formula, symmetry, functional, result, experimental value
clausthalite (PbSe), -, DFT (PBE), V/N 30 Å³/atom, "volume 28.67 Å³/atom (298 K, diffraction)"
trigonal GaYN2, "P3m1, No. 156", DFT (PBE), elastic tensor component C33 172.5 GPa; elastic tensor component C44 31.17 GPa; VRH Poisson's ratio 0.356; polycrystalline longitudinal sound velocity 5.741 km s⁻¹; aggregate shear-wave velocity VS 2.711 km s⁻¹; Debye temperature from elastic constants 367.1 K, -